First-principles data

Compound; Space group; System; Theory; Remark; Result; experiment
ordered Hf₀.₂₅Ti₀.₂₅Zr₀.₅O₂; P-1; -; DFT (PBEsol); -; average nearest-neighbor distance around Ti (CN = 6) 1.982 Å; -
NaLiAsPN₄; I-4; S_{N}, substituted fraction x = 1/16; PBEsol+D3(BJ); doubtful; "total magnetic moment per cell 0.500 μ_B; maximum local spin moment 0.142 μ_B"; -
Ti₃Se₂Te₄; P3m1; -; optB88-vdW; -; electronic density of states near the Fermi level (within about 0.4 eV) 0.445 states/eV per atom; -
Ga₂AlAs₃(100) surface; Imm2; t_film = 6.0 Å; DFT (PBE); -; ionization potential 5.14 eV; -
ordered Al₀.₅Ga₀.₅As; Cm; -; DFT (LDA); -; formation energy -0.38 eV per atom; -
ZrTa₂Si₆(001) surface; C222; t_film = 13.4 Å; DFT (r2SCAN); -; electronic density of states near the Fermi level (within about 0.2 eV) 0.382 states/eV per atom; -
B27 TiSi; -; -; DFT (PBE); -; "lattice parameter along the a axis 6.535 Å; lattice parameter b 3.647 Å; c-axis length 5.006 Å; crystal density 4.229 g cm⁻³; average nearest-neighbor distance ⟨dNN⟩ 2.487 Å; shortest interatomic distance 2.406 Å"; a = 6.55, b = 3.64, c = 4.99 Å (published cell of synthetic TiSi, on the paper's own axes), density = 4.21 g/cm³ (X-ray)
LaYH6O6; P-6; neutral Li interstitial, 28-atom cell; DFT (r2SCAN); -; "computed maximum gap around the Fermi energy 3.172 eV; computed ε(lowest unoccupied) − ε(highest occupied) 0.659 eV"; -
alpha-GeTe(11-20) surface; R3m; t_film = 6.2 Å; PBE0@PBE; -; ionization potential 5.28 eV; -
VNbC₂; P-6m2; -; DFT (PBEsol); -; atomic volume 10.2 Å³/atom; -
1T-SnSe₂; P-3m1; 2D sheet, 2L; PBE+D3(BJ); -; electron affinity (EA) 5.27 eV; SnSe2 (P-3m1): electron affinity = 5.18 eV (n-type)
WC-type NbN; P-6m2; -; DFT (LDA); -; electronic density of states near the Fermi level (within about 0.2 eV) 0.126 states/eV per atom; -
TiSiGe; Fdd2; (100) surface, 3.7 Å film; DFT (r2SCAN); doubtful: it includes the strain energy of another functional's geometry; specific surface energy 1.64 J m-2; -
BiSbS3; -; sheet; rSCAN; doubtful; ionization potential 5.93 eV; -
Co₂NiSi₆(100) surface; I4/mmm; t_film = 7.5 Å; r²SCAN+rVV10; doubtful: it includes the strain energy of another functional's geometry; specific surface energy 2.07 J m-2; -
InGa3PBiSb2; Cm; -; PW91; doubtful: it includes the strain energy of another functional's geometry; formation energy -0.11 eV per atom; -